First-principles data

tetragonal lutetium orthovanadate (LuVO₄) in I4₁/amd, on the lattice of BiVO4
functional: HSE
calculated direct band gap: 4.312 eV
lab value: unstrained LuVO4 (I41/amd): band gap 3.79 eV (normal-incidence reflectance maximum)

Mg2AgInS4 in Cm
functional: r²SCAN
atomic volume: 24 Å³ per atom

tetragonal Cs₂CdO₂ in I4/mmm
functional: GGA-PBEsol
bulk modulus K: 24 GPa

tetragonal CdZn₄S₄Se in I4̄m2
functional: LDA
G_VRH: 30.90 GPa
isotropic Young's modulus in the Voigt–Reuss–Hill (VRH) scheme: 81.95 GPa
elastic stiffness c11: 127.7 GPa
elastic stiffness c12: 40.28 GPa
elastic stiffness c13: 66.19 GPa

orthorhombic Cs₃TaS₂Se₂ in Fmm2, +2% biaxial strain in the (001) plane
functional: r²SCAN
calculated direct band gap: 2.868 eV

tetragonal AuInSb in P4/nmm
functional: r²SCAN
remark: doubtful
in-plane Drude plasma frequency: 6.517 eV

monoclinic BiTe₂ in C2/m
functional: LDA
enthalpy of formation: -0.1 eV atom⁻¹

Hf4RhIn in P4/mmm
functional: TASK
N(E) within ~0.2 eV of EF: 0.503 states/eV per atom